First-principles data

[r2SCAN+rVV10] PrBi3Se6 (space group P21/m), (100) surface: surface energy σ = 0.33 J/m^2
[r2SCAN+rVV10] chalcopyrite MgSnAs₂: calculated density = 4.44 g/cm3, decomposition energy ΔEd (compound minus competing phases) = -24 meV per atom, cohesive energy per atom = 3.25 eV per atom
[r2SCAN meta-GGA] pseudowollastonite-type SrGeO₃ (space group C2/c): bulk modulus B = 71 GPa [expt.: SrGeO3 (Pm-3m): bulk modulus = 203 GPa (powder, synchrotron X-ray diffraction at 22-55 GPa)]
[r2SCAN meta-GGA] GaGeO₃ (space group C2/c): calculated density = 5.20 g/cm3, decomposition energy ΔEd (compound minus competing phases) = 254 meV per atom, cohesive energy per atom = 4.66 eV per atom
[r2SCAN, Reuss's bound at 300 K] HfZr₂C₂ (space group C2/c): bulk modulus in the Reuss approximation at T = 300 K from the r2SCAN meta-GGA = 164.5 GPa
[r2SCAN+D4] orthorhombic GeS, (100)-oriented surface: E_vac − E_VBM = 5.05 eV [expt.: GeS (orthorhombic layered, Pnma): ionisation energy = 5.74 eV (XPS)]
[AMSET (on r2SCAN's bands)] orthorhombic ZnSnN₂ (space group Pna2₁): μe in the photodiode = 3986.1 cm²/(V s), hole mobility in the photodiode = 51.0 cm²/(V s)
[HSE06+D3] RbAu(SO₄)₂ (space group P1̄): net magnetization = 0.00 μ_B/atom
[r2SCAN+rVV10] Nd₄HgTe₃ (space group Cmmm) (remark: 4f moments left out): net magnetization = 0.00 μ_B/atom
[r2SCAN meta-GGA] Ca₂RhIrO₆ (space group C2/m): E_form = -1.92 eV per atom
[r2SCAN meta-GGA] K₄SnO₄ (space group P1̄), (110)-oriented surface (remark: perhaps lowered by a distortion): surface energy σ = 0.38 J/m^2
[r2SCAN+rVV10] V5Cr (space group Cmmm), (010) surface: workfunction = 4.74 eV